DFT results

We ran LDA on fluorite CdF2 (at p = 1.5 GPa) and found that its volume is 12 A^3/atom. In experiments on CdF2 (Fm-3m) at ambient pressure, the volume is 13.03 Å³/atom (diffraction).

We ran PBEsol on AgTiS2 (space group R3m) (on the lattice of AgZrS2) and found that its density of electronic states g(E) within roughly 0.2 eV on either side of the Fermi level is 0.668 states/eV per atom, its average vF is 2.777 10⁵ m/s, its near-EF spin polarization is 11.61 % and its largest atomic spin magnetic moment is 0.179 μ_B.

When c-Si is calculated with LDA, the GH is 65.85 GPa, the E_Hill is 161.0 GPa, the elastic tensor component C11 is 164.0 GPa, the elastic tensor component C12 is 63.12 GPa and the elastic tensor component C44 is 78.72 GPa. When it is measured, the shear modulus is 66.5 GPa, the Young's modulus is 170 GPa (single crystal, LSI chip), the C11 is 165.7 GPa (diamond cubic, single crystal, 300 K, picosecond acoustics phonon imaging), the C12 is 64 GPa (cubic, single crystal, 298 K, adiabatic) and the C44 is 80 GPa (cubic).

When HfTi4N5 (space group R-3m) is calculated with GFN1-xTB (tight binding) (remark: without LO-TO splitting), the highest optical phonon frequency at Γ is 473 cm^-1.

We ran r2SCAN on Pb2HfTiO6 (space group I4mm) and found that its ρ is 9.146 g/cm3, its average nearest-neighbor distance is 2.051 Å, its cell length a is 5.672 Å, its lattice constant c is 8.317 Å and its average of the 4 shortest interatomic distances from the Pb site is 2.546 Å.

We ran PBE on rock-salt NbC (space group Fm-3m) and found that its ρ is 7.720 g/cm3, its average nearest-neighbor distance is 2.243 Å, its cell length a is 4.486 Å and its average of the 6 shortest interatomic distances from the Nb site is 2.243 Å. Measurements on it find a density of 7.78 g/cm³ (B1 (rock salt)) and a = 4.461 Å (γ, fcc (rock-salt)).

When TaNbP2 (space group Imm2) (-0.5% biaxial strain in the (010) plane) is calculated with PET-OMat-S (machine-learned potential) (remark: without LO-TO splitting), the highest optical phonon frequency at Γ is 386 cm^-1.

We ran PBEsol on wurtzite ZnS (space group P63mc) (-3% uniaxial strain along [11-20]) and found that its volume is 19 A^3/atom. In the lab, unstrained ZnS (P63mc) shows a volume of 19.81 Å³/atom (diffraction).

We ran r²SCAN+rVV10 on MoCrO5S (space group Pm) (remark: without LO-TO splitting) and found that its highest optical phonon frequency at Γ is 1040 cm^-1.

When Ni6GeSi (space group P4/mmm) ((001)-plane biaxial strain: +1%) is calculated with PET-OMAD-S (machine-learned potential), the elastic strain energy is 1.962 meV/atom and the average of the two in-plane principal stresses (tension taken as positive) is 2.869 GPa.

We ran PBE on HfTi3CN3 (space group R3m) and found that its density of electronic states g(E) within roughly 0.2 eV on either side of the Fermi level is 0.372 states/eV per atom.

When W4S3Se5 (space group P3m1) is calculated with PBE+D3(BJ), the cell length a is 3.229 Å, the lattice constant c is 25.07 Å, the ρ is 8.997 g/cm3, the average nearest-neighbor distance is 2.482 Å, the shortest bond length from Se to its first coordination sphere is 2.525 Å and the longest center-to-vertex distance in the Se coordination polyhedron is 2.532 Å.

We ran PBEsol on GaB3SbAs3 (space group R3m) and found that its cell length a is 7.265 Å, its lattice constant c is 8.855 Å, its ρ is 5.522 g/cm3 and its average nearest-neighbor distance is 2.180 Å.

When AlGaAs2 (space group P3m1) is calculated with PBEsol, the wavenumber of the lowest-lying optical phonon at the Brillouin zone centre (negative if imaginary) is 61.87 cm^-1.

We ran PET-OMat-S (machine-learned potential) on Sn2Ni2CuAg3 (space group Pm) (remark: without LO-TO splitting) and found that its highest optical phonon frequency at Γ is 187 cm^-1.

We ran optB88-vdW on YCd3 (space group Fm-3m) (at 4 GPa) (remark: without LO-TO splitting) and found that its highest optical phonon frequency at Γ is 163 cm^-1.

When LiCs3Ge4 (space group Pnma) is calculated with optB86b-vdW (remark: doubtful: it includes the strain energy of another functional's geometry), the E_form is -0.3 eV/atom.

We ran GFN1-xTB (tight binding) on AlGa4As5 (space group R3m) and found that its GH is 29.34 GPa, its E_Hill is 75.13 GPa, its Poisson's ratio (Voigt–Reuss–Hill average) is 0.280, its empirical Vickers hardness estimate is 4.430 GPa, its longitudinal acoustic velocity (polycrystalline average) is 4.478 km s⁻¹ and its transverse sound velocity vt of the polycrystalline aggregate is 2.474 km s⁻¹.

We ran PBEsol on Ba2SnPbO6 (space group P4/mmm) (remark: doubtful) and found that its density of electronic states g(E) within roughly 0.2 eV on either side of the Fermi level is 0.054 states/eV per atom.

When GaAlN2 (space group P3m1) is calculated with PBEsol, the GH is 113.3 GPa, the E_Hill is 285.0 GPa, the elastic tensor component C11 is 363.0 GPa, the elastic tensor component C12 is 132.4 GPa and the elastic tensor component C13 is 98.46 GPa.

When Zn8S7Se (space group P3m1) is calculated with PBEsol, the E_form is -0.8 eV/atom.

When Sr4Ga2PN (space group Amm2) is calculated with PBE, the calculated band-gap energy is 0.0 eV.

We ran PBEsol on SnSi5N8 (space group R-3m) and found that its ρ is 4.838 g/cm3, its average nearest-neighbor distance is 1.841 Å, its cell length a is 5.612 Å, its lattice constant c is 14.01 Å and its average of the 6 shortest interatomic distances from the Sn site is 2.067 Å.

When Zn3Sb2S2Cl8 (space group C2/m) is calculated with PET-MAD-S 1.6 (machine-learned potential), the wavenumber of the lowest-lying optical phonon at the Brillouin zone centre (negative if imaginary) is -73.13 cm^-1.

When Al2CuRu (space group Cmme) (ε_[100] = -2.4%, uniaxial) is calculated with PBEsol, the density of electronic states g(E) within roughly 0.2 eV on either side of the Fermi level is 0.435 states/eV per atom, the elastic strain energy is 7.957 meV/atom and the uniaxial stress (tension positive) is -8.466 GPa.

We ran PBE on NaMoCs2F6 (space group Fm-3m) (under biaxial strain of +2.4% in the (111) plane, other dimensions fixed) and found that its average nearest-neighbor distance is 2.353 Å, its shortest bond length from Mo to its first coordination sphere is 2.091 Å and its longest center-to-vertex distance in the Mo coordination polyhedron is 2.091 Å.

We ran r2SCAN on ScTaO4 (space group I41md) and found that its harmonic mean of the directional hole effective masses is 2.144 mₑ.

We ran EAM (force field) on Al6TaTi (space group Cmmm) (under biaxial strain of -3% in the (001) plane, other dimensions fixed) and found that its elastic strain energy is 24.30 meV/atom and its average of the two in-plane principal stresses (tension taken as positive) is -8.578 GPa.

We ran GLLB-SC on cubic BaZrO3 (space group Pm-3m) (-1.2% uniaxial strain along [111]) and found that its harmonic mean of the directional hole effective masses is 1.502 mₑ.

When HfZrGe2Si2 (space group C2) (ε_[001] = -2.25%, uniaxial) is calculated with PW91, the density of electronic states g(E) within roughly 0.2 eV on either side of the Fermi level is 0.308 states/eV per atom.

We ran optB88-vdW on PbCo3MnSi3 (space group R3) and found that its net spin moment is 0.3 μB/atom.

When Sn2GeSi (space group Pmm2) ((001)-plane biaxial strain: -1%) is calculated with LDA, the longest center-to-vertex distance in the Si coordination polyhedron is 2.570 Å and the (001) out-of-plane strain is 0.908 %.